Computed values

When YInO3 (P63cm) is calculated with r2SCAN meta-GGA, the electronic permittivity is 4.05, the lowest optical vibration at Γ is 76 cm⁻¹, the highest vibration at Γ, with the longitudinal shift is 650 cm⁻¹ and the mean frequency of the polar vibrations is 282 cm⁻¹.
When Mg3In2Se6 (R3) is calculated with an independent-particle absorption spectrum (r²SCAN, shifted to HSE06's gap), the calculated height of the onset of absorption above the band gap is 0.37 eV, the birefringence at 589 nm is 0.019 and the refractive index at 589 nm is 2.51.
We ran HSE06+D3 on ScInSe₃ (Cmc2₁) and found that its calculated least direct gap is 2.11 eV, its density is 5.21 g/cm³ and its energy above competing phases is 29 meV/atom.
When lithium scandium oxide (R3̄m) is calculated with GW (G0W0@r²SCAN), the calculated band gap is 6.64 eV.
When AcIn₄ (Imma) is calculated with r²SCAN+rVV10, the shear modulus is 24 GPa and the Young's modulus is 62 GPa.
When Tm3S4 (Cmmm) is calculated with r²SCAN+rVV10 (remark: 4f moments left out), the net moment is 0.00 μB/atom.
We ran strained cells' levels (r²SCAN, without spin-orbit coupling) on Mg4Se3S (R3m) and found that its electrons' deformation potential is 2.9 eV.
We ran r2SCAN meta-GGA on ZrNbCu (P4/nmm) and found that its resistivity at 300 K of a square wire 8 nm wide in r2SCAN, with any correction for spin-orbit coupling is 30.6 μΩ cm, its Drude lifetime of the electrons at 300 K in r2SCAN, with any correction for spin-orbit coupling is 6.4 fs, its phonon-limited resistivity at 77 K by Ziman's formula is 4.80 μΩ cm, its plasma energy in r2SCAN, with any correction for spin-orbit coupling is 5.07 eV, its rise of the phonon-limited resistivity with temperature at 300 K in r2SCAN, with any correction for spin-orbit coupling is 0.359 % per K and its ratio of the highest to the lowest resistivity by direction in r2SCAN, with any correction for spin-orbit coupling is 2.50.
We ran r²SCANh on CaTa2N4 (Ama2) and found that its net moment is 0.00 μB/atom.
We ran r²SCAN+rVV10 on NaInSe₂ (R3̄m) and found that its net moment is 0.00 μB/atom.
When ZnIn₂GeN₄ (I4̄2m) is calculated with derived from AMSET without the carriers' screening of phonons (r²SCAN's bands fitted to HSE06's, with spin-orbit coupling), and from the phonons' Boltzmann equation (r²SCAN), the peak figure of merit with holes at 600 K for the lattice scaled from 300 K is 0.060.
We ran DFT (PBEsol) on Ti₄CO₅ (C2/m) and found that its shear modulus is 85 GPa and its Young's modulus is 213 GPa.
We ran G0W0@r²SCAN (with r²SCAN's spin-orbit coupling added) on AgMgGaSe3 (Cm) and found that its calculated least direct gap by G0W0 with spin-orbit coupling is 1.63 eV and its calculated excess of the least direct gap over the band gap by G0W0 with spin-orbit coupling is 0.04 eV.
When ZrMnPt6 (Fm-3m) is calculated with r2SCAN meta-GGA, the volume is 15.7 Å³/atom.
When InGeO3 (C2/m) (carriers: electrons) is calculated with PBEsol, with HSE06's band energies, the electron mobility from full matrix elements, along the best axis is 100 cm²/(V s), the weighted electron mobility, the mobility times the density-of-states mass to the power 3/2 is 69 cm²/(V s), the momentum relaxation time of electrons is 26 fs, the size of the Seebeck coefficient with 10¹⁸ electrons per cm³, by that model is 410 μV/K, the acoustic phonons' share of the electrons' resistance, to the nearest 5% is 5 % and the electrons' density-of-states mass on HSE06's bands is 0.80 mₑ.
When the (011̄5) face of Zr₂NiAl₃ (R3̄m) (without spin polarization) is calculated with DFT (PBEsol), the work function is 3.98 eV.
We ran r2SCAN meta-GGA on the (110) face of ZnBeTe₂ (I4̄2d) and found that its surface energy is 0.37 J/m2.
When Zn₂Mn₂Nb₂O₉ (P3̄c1) is calculated with r2SCAN meta-GGA, the shear modulus is 52 GPa and the Young's modulus is 139 GPa.
We ran HSE06+D3 on rubidium polyphosphate (Pna2₁) and found that its calculated least direct gap is 7.00 eV and its density is 3.16 g/cm³.
We ran r2SCAN meta-GGA on the (101) surface of Cu2GeS3 (Imm2) and found that its surface energy is 0.37 J/m2.
We ran r²SCAN+rVV10 on NaGaTe₂ (I4/mcm) and found that its bulk modulus is 27 GPa.
When LiSb₂Te₄ (R3̄m) is calculated with linear response in PBEsol, with spin-orbit coupling, the electron-phonon coupling λ, with spin-orbit coupling is 0.47.
When NdNiPt₂Si (P4mm) is calculated with linear response in r²SCAN, the electron-phonon coupling λ is 0.34.
When C3A (I4/mmm) is calculated with r2SCAN meta-GGA, the volume is 11.4 Å³/atom. As measured, Ca3Al2O6 (Pm-3m) has a volume of 13.43 Å³/atom (diffraction).